First-principles data

Formula	Space group	System	Theory	Remark	Result	lab value
Al0.25Ga0.75N/AlN on Al0.25Ga0.75N(0001)	-	-	HSE06 + SOC	this method failed a lab check: barrier for holes	hole barrier from the first layer into the second 0.358 eV	-
Ti2WSi6	No. 21	-	r2SCAN	-	volume 13.7 Å³/atom	-
cubic ZnS(110)/rhombohedral BiAlO3(11-20) heterojunction	-	-	r2SCAN+rVV10 with HSE06 band edges	-	valence offset (film less substrate) 1.40 eV; conduction offset (film less substrate) 1.12 eV	-
Pb(111)/ML WSe2 contact	-	-	r2SCAN+rVV10 with HSE06 band edges	this method failed a lab check: a barrier's change between two contacts, against spectra	electron barrier 0.529 eV; hole barrier 1.22 eV	-
I4/mmm Ba3In2O6(001) on Pm-3m Mg3NF3(100)	-	-	r2SCAN+rVV10 with HSE06 band edges	-	valence offset (film less substrate) 0.0317 eV; conduction offset (film less substrate) -3.34 eV	-
α2-Ti3Al(0001) on top of β-Mo2N(001)	-	-	r2SCAN+rVV10	-	work of separation 4.08 J/m²; shortest distance across 2.06 Å; contact potential 0.448 eV	-
hcp Tl(10-11)/monoclinic ZrO2(11-1) interface	-	-	r2SCAN+rVV10 with HSE06 band edges	this method failed a lab check: a barrier's change between two metals on one substrate	electron barrier 1.15 eV; hole barrier 4.05 eV	-
fcc Au(100) on top of tetragonal BiOCl(001)	-	-	r2SCAN+rVV10	-	shortest distance across 2.86 Å; interface dipole 0.385 eV	-
Nb2Sr2O7 deposited on 4H-SiC	-	-	r2SCAN with hybrid band edges	a learned potential made the glass; this method failed a lab check: barrier for electrons	electron barrier -0.197 eV	-
Pt(001)–rhombohedral perovskite-structured LaAlO3(11−20) interface	-	-	r2SCAN+rVV10	-	spacing 1.90 Å	-
fcc Fe	Fm-3m	-	r2SCAN	-	volume 12.1 Å³/atom	volume = 11.58 Å³/atom (diffraction)
L10 MnPt(001)/cubic InP(110) interface	-	-	r2SCAN+rVV10 with HSE06 band edges	this method failed a lab check: a barrier's change between two metals on one substrate	electron barrier 0.236 eV; hole barrier 1.15 eV	-
In0.5Al0.4375Ga0.0625As0.875Sb0.125/In0.5Al0.4375Ga0.0625As0.5Sb0.5, pseudomorphic on In0.875Al0.125As(001)	-	-	HSE06 + SOC	-	electron barrier from the first layer into the second 0.306 eV; hole barrier from the first layer into the second -0.238 eV; computed first layer's gap 0.914 eV; computed second layer's gap 0.983 eV	-
hexagonal Ti(0001) on top of hexagonal Al5C3N(0001)	-	-	r2SCAN+rVV10	this method failed a lab check: work of separation	work of separation 2.40 J/m²	-
orthorhombic YGe3(001) on top of InSe(0001) [P63/mmc]	-	-	r2SCAN+rVV10	-	shortest distance across 3.01 Å; interface dipole -0.235 eV	-
In0.125Al0.875N/In0.125Al0.75Ga0.125N on In0.125Al0.75Ga0.125N(0001)	-	-	HSE06 + SOC	this method failed a lab check: barrier for holes	hole barrier from the first layer into the second -0.102 eV	-
spinel MgSc2S4(100)/hexagonal GaN(11-20) heterojunction	-	-	r2SCAN+rVV10 with HSE06 band edges	-	valence offset (film less substrate) -0.776 eV; conduction offset (film less substrate) -1.37 eV	-
AlF3	P4/nmm	(201) surface	r2SCAN	-	surface energy 1.27 J/m2	-
cubic RuAl(110) on top of cubic Gd2O3(110)	-	-	r2SCAN+rVV10	-	shortest distance across 1.84 Å; interface dipole 2.32 eV	-
1L-Mo0.25W0.75S2/1L-HfSeS	-	-	HSE06 with r2SCAN's spin-orbit shift	-	computed lower sheet's gap 1.41 eV; computed upper sheet's gap 2.05 eV	-
TiN–GaSb(001) interface	-	-	r2SCAN	-	interface energy 1.36 J/m²	-
cubic GaAs(110)/rocksaline MgMoN2(10-12) heterojunction	-	-	r2SCAN+rVV10 with HSE06 band edges	-	valence offset (film less substrate) -0.493 eV; conduction offset (film less substrate) -0.466 eV	-
orthorhombic PtGeSe(100)/cubic Si(100) heterojunction, lattice match 2	-	-	r2SCAN+rVV10 with HSE06 band edges	-	valence offset (film less substrate) -0.351 eV; conduction offset (film less substrate) -0.569 eV	-
tetragonal Sn(101) on top of tetragonal ZnSnAs2(101)	-	-	r2SCAN+rVV10	-	shortest distance across 2.69 Å; interface dipole -0.711 eV	-